formula	space group	case	method	remark	result	expt.
Pb₅S₄Te	C2/m	-	HSE06 hybrid DFT	-	calculated lowest direct band-gap energy E_dir 0.964 eV	-
TlKO₂	P6₃/mmc	-	r2SCAN meta-GGA	-	low-frequency dielectric constant 12.5	-
CuAlSe2	P42/m	+2.25% biaxial strain in the (001) plane	WC	without LO-TO splitting	ω_max(Γ) 428 cm⁻¹	-
SnTiHfBa₃O₉	P3m1	-	vdW-DF-cx	-	formation energy -3.19 eV atom⁻¹	-
Na₄Br₃I	Pm-3m	-	r2SCAN meta-GGA	-	average volume per atom 28.3 Å^3/atom	-
Pt3Cd	Pm-3m	-	SG4	doubtful: differences from other cells or methods may come from unequal k-meshes, smearings or other settings	min. optical phonon freq. at Γ (imag. as negative) 118.5 cm⁻¹	-
VIn2F4	I4/mmm	-	r2SCAN meta-GGA	-	formation energy -2.25 eV atom⁻¹	-
pyrite platinum pernitride	-	uniaxial strain ε = +0.75% along [001]	DFT (PBEsol)	without LO-TO splitting	ω_max(Γ) 909 cm⁻¹	unstrained PtN2 (Pa-3): highest zone-centre phonon = 892 cm⁻¹ (Raman)
Bi₂AuNi	P-3m1	with the lattice vectors of NiAuSn₂	r2SCAN meta-GGA	doubtful	average v_F 7.984 10⁵ m/s	-
InGaAlP3	Cmc21	-	DFT (PBEsol)	-	electron effective mass 0.21 mₑ	-
CaRb₂BrClI₂	Immm	-	HSE06 hybrid DFT	-	maximum zone-centre vibrational frequency of the computational cell 267.5 cm⁻¹	-
RuW3O8	Immm	-	DFT (PBEsol)	-	incompressibility 285 GPa	-
Sn₃CoMn₂	Cmmm	-	r2SCAN meta-GGA	-	min. optical phonon freq. at Γ (imag. as negative) 82.18 cm⁻¹	-
HfSeH₂	R-3m	(0001) biaxial strain, ε = -1%	optB88-vdW	-	average volume per atom 12.5 Å^3/atom	-
Ti2TaAl9	Fmmm	-	EAM (force field)	doubtful: it relaxed to a cell whose proportions differ from the given one's by over 8%	average volume per atom 16.8 Å^3/atom	-
magnesium telluride (MgTe)	P4₂/mnm	-	mBEEF	-	average volume per atom 35.2 Å^3/atom	MgTe (P63mc): volume = 32.42 Å³/atom (diffraction)
AuNiTaTi	P4mm	-	r2SCAN meta-GGA	-	lattice parameter a 3.191 angstrom; unit-cell edge length c 6.058 angstrom; crystallographic density D_x 13.04 g/cm³; nearest-neighbor distance averaged over all atoms 2.647 angstrom	-
cubic OsBaO₃	-	external pressure of 4 GPa	DFT (PBEsol)	-	average volume per atom 12.5 Å^3/atom	-
KYSeTe	R3m	-	DFT (PBEsol)	-	average volume per atom 31.0 Å^3/atom	-
In4GeS3	I4/mmm	-	HSE12	-	min. optical phonon freq. at Γ (imag. as negative) 45.20 cm⁻¹	-
SbTe₂	C2/m	with the lattice vectors of AsTe₂	HSE12s	-	electronic DOS in a window of about ±0.2 eV centered on the Fermi energy 0.372 states/eV per atom	-
TaTiSi₂	P2/m	-	DFT (PBEsol)	-	average volume per atom 15.1 Å^3/atom	-
Co4Ni6CuAg	I4/mmm	-	DFT (PBEsol)	-	average volume per atom 11.0 Å^3/atom	-
Ti₂Mg₂SrO₇	Imm2	uniaxial strain ε = -1% along [100]	DFT (PBEsol)	without LO-TO splitting	ω_max(Γ) 771 cm⁻¹	-